First-principles data

compound  symmetry  system  theory  remark  result  measured
CoNi₃  R3̄m  -  HSE06  doubtful: the cell isn't fully relaxed  average DOS within approximately ±0.4 eV of the Fermi level 0.450 states/eV per atom; spin polarization P close to the Fermi level -48.47 %; maximum local spin moment 2.300 Bohr magnetons  CoNi3 (alloy, Fm-3m): ordered moment 1.9 μB (for Co, neutron diffuse scattering)
C₂N₆Nb₃Ti₅  Pm  neutral C vacancy (next to 4 Nb and 2 Ti), 32-atom supercell  HSE06  -  average DOS within approximately ±0.4 eV of the Fermi level 0.324 states/eV per atom  -
As₃Sc₄Se  Cmmm  neutral Se vacancy, 32-atom supercell  r²SCAN+D3(BJ)-ATM  -  average DOS within approximately ±0.4 eV of the Fermi level 0.296 states/eV per atom  -
CoHfPt₂  P4/mmm  Au-on-Pt substitution, 25% Au substitution  r2SCAN  -  average DOS within approximately ±0.4 eV of the Fermi level 0.346 states/eV per atom; spin polarization P close to the Fermi level -64.96 %; M_tot per cell 0.874 Bohr magnetons; maximum local spin moment 0.781 Bohr magnetons  -
Al₃Pt₂  P3̄m1  Sc-on-Pt substitution, substituted fraction x = 1/18  r²SCAN+SOC  -  average DOS within approximately ±0.4 eV of the Fermi level 0.212 states/eV per atom  -
CuPd₉Sn₂  P4/mmm  -  HSEsol  -  average DOS within approximately ±0.4 eV of the Fermi level 0.547 states/eV per atom  -
PtS₄V  C2/m  neutral S vacancy (next to 2 Pt and 1 V), 36-atom supercell  rVV10  -  average DOS within approximately ±0.4 eV of the Fermi level 0.397 states/eV per atom; spin polarization P close to the Fermi level 45.08 %; M_tot per cell 6.203 Bohr magnetons; maximum local spin moment 1.222 Bohr magnetons  -
AlMnRuTi  F4̄3m  -  HSE06  -  average DOS within approximately ±0.4 eV of the Fermi level 0.356 states/eV per atom; spin polarization P close to the Fermi level 39.98 %; maximum local spin moment 4.165 Bohr magnetons  -
BiIn₅  R32  neutral In-on-Bi antisite, 24-atom supercell  LDA  -  average DOS within approximately ±0.4 eV of the Fermi level 0.484 states/eV per atom  -
B20 AlPd  -  Co-on-Al substitution, substituted fraction x = 1/16  r2SCAN  -  average DOS within approximately ±0.4 eV of the Fermi level 0.313 states/eV per atom; spin polarization P close to the Fermi level -0.95 %; M_tot per cell 2.285 Bohr magnetons; maximum local spin moment 2.235 Bohr magnetons  -
B₂Rh₅Sc₂V  P4/mbm  -  PBEsol  -  average DOS within approximately ±0.4 eV of the Fermi level 0.597 states/eV per atom; spin polarization P close to the Fermi level 30.91 %; maximum local spin moment 0.733 Bohr magnetons  -
Cu₂SiTe₄  P4̄2m  Al-on-Cu substitution, substituted fraction x = 1/8  PBEsol  -  average DOS within approximately ±0.4 eV of the Fermi level 0.562 states/eV per atom  -
AgMg₃Pt₁₂  P4/mmm  -  r²SCAN+SOC  -  average DOS within approximately ±0.4 eV of the Fermi level 0.755 states/eV per atom  -
Al₈Cu₃Ru  Pm3̄m  Li-on-Cu substitution, substituted fraction x = 1/6  r2SCAN  -  average DOS within approximately ±0.4 eV of the Fermi level 0.392 states/eV per atom  -
GeIrTi  P6̄2c  neutral Ir vacancy (10-fold site), 36-atom supercell  r2SCAN  -  average DOS within approximately ±0.4 eV of the Fermi level 0.383 states/eV per atom  -
Ca₅Hg₃  Fmmm  In-on-Hg substitution (9-fold site), substituted fraction x = 1/12  BEEF-vdW  -  average DOS within approximately ±0.4 eV of the Fermi level 0.915 states/eV per atom  -
A15 IrTi₃  -  Rh-on-Ir substitution, substituted fraction x = 1/8  N12  -  average DOS within approximately ±0.4 eV of the Fermi level 1.389 states/eV per atom  -
YMnRuC2  I-4m2  neutral Ru vacancy, 25-atom cell  LDA  -  average DOS within approximately ±0.4 eV of the Fermi level 0.658 states/eV per atom; maximum local spin moment 0.002 Bohr magnetons  -
Mo₂S₈WZr  P6̄m2  Re-on-Mo substitution, substituted fraction x = 1/6  r2SCAN  -  average DOS within approximately ±0.4 eV of the Fermi level 0.253 states/eV per atom  -
dicalcium cuprate  Immm  Ge-on-Cu substitution, substituted fraction x = 1/5  r2SCAN  -  average DOS within approximately ±0.4 eV of the Fermi level 0.169 states/eV per atom  -
B₈ScV₃  P6/mmm  -  HSE06  -  average DOS within approximately ±0.4 eV of the Fermi level 0.246 states/eV per atom  -
Au₃In₂Ni₄  C2/m  -  r2SCAN  -  average DOS within approximately ±0.4 eV of the Fermi level 0.639 states/eV per atom  -
Ag₅Cu₃  R3̄m  Mg-on-Ag substitution (site 2 of 3), substituted fraction x = 1/20  r²SCAN+SOC  -  average DOS within approximately ±0.4 eV of the Fermi level 0.269 states/eV per atom  -
AgAl₇  R3̄m  -  r2SCAN  -  average DOS within approximately ±0.4 eV of the Fermi level 0.331 states/eV per atom  -